DFT results

* hexagonal Ba3MgO9Sb2 in P63/mmc: r²SCAN ΔH_f -2.53 eV atom⁻¹
* YAgCr2O8 in I-4: r²SCAN ΔH_f -2.10 eV atom⁻¹
* monoclinic CaN in C2/m: r²SCAN ΔH_f -0.86 eV atom⁻¹
* CdI2-type GeI2 in P-3m1: r2SCAN+rVV10 ΔH_f -0.31 eV atom⁻¹; vs experiment: formation enthalpy = -77.83 kJ/mol (powder, 298 K, solution calorimetry)